1. Cs₂F₄Sr in I4/mmm, biaxially strained by +0.5% in the (001) plane: BLYP cell volume per atom 26 Å3/atom
2. Cu₂In₃ in P3̄m1: r2SCAN-L cell volume per atom 20 Å3/atom
3. Mg2Zn2Se3Te in Cm: DFT-PBEsol cell volume per atom 26 Å3/atom
4. Ga₃PSb₂ in I4̄m2, pressure: 0.5 GPa: DFT-r2SCAN cell volume per atom 26 Å3/atom
5. Sr2NiO2F2 in I4/mmm: DFT-PBEsol cell volume per atom 14 Å3/atom
6. ordered Cd₀.₅Zn₀.₅S in P4̄m2, pressure: 0.5 GPa: DFT-PBEsol cell volume per atom 22 Å3/atom
7. AgCu₆Pt in P4/mmm: DFT-PBEsol cell volume per atom 13 Å3/atom
8. AgB in R-3m: DFT-PBEsol cell volume per atom 12 Å3/atom
9. MgLaCu2 in Fm-3m, +2.4% biaxial strain in the (111) plane: optB88-vdW cell volume per atom 20 Å3/atom
10. 2H-gallium(III) phosphide, biaxially strained by +1% in the (112̄0) plane: DFT-r2SCAN cell volume per atom 21 Å3/atom; vs experiment: unstrained GaP (F-43m): volume = 20.24 Å³/atom (diffraction)
11. Cl₂CuK in R3̄m, biaxially strained by +1% in the (0001) plane: DFT-r2SCAN cell volume per atom 36 Å3/atom
12. Y2Fe4SnSi3 in Amm2: DFT-r2SCAN cell volume per atom 17 Å3/atom